1. schafarzikite-type O4Sb2Zn, neutral O monovacancy (VO) (next to 1 Sb and 2 Zn), periodic cell with 28 atoms: revPBE computed largest Eg near the Fermi energy 1.199 eV, computed energy gap between occupied and unoccupied states 1.199 eV
2. hexagonal C3In3Sc (space group P-6m2): PET-OMat-S (machine-learned potential) bulk modulus B 80 GPa
3. body-centered cubic Au: GGA-PBE V/N 18 Å³/atom [observed: Au (Fm-3m): volume 16.88 Å³/atom (293 K, diffraction)]
4. hexagonal La3Sc (space group P63/mmc), (0001) face, 11.3 Å thin film: LDA mean density of states in a window of roughly ±0.2 eV centred on EF 1.762 states/eV per atom
5. tetragonal O4PbSn3 (space group P4mm), two-dimensional crystal, 3-layer slab: PET-OMAD-S+D3(BJ) (machine-learned potential) cleavage energy 0.9 J m⁻²
6. Cu2Sb (space group P4/nmm): PBEsol+D3(BJ) mean density of states in a window of roughly ±0.2 eV centred on EF 0.318 states/eV per atom
7. rhombohedral GaInSSe (space group R3m), two-dimensional crystal, 1-layer slab: rev-vdW-DF2 (remark: doubtful) VBM depth below vacuum 6.1 eV
8. Cs2O (space group R-3m), (11-20) surface, 8.5 Å film: GGA-PBE γ_surf 0.1 J m⁻²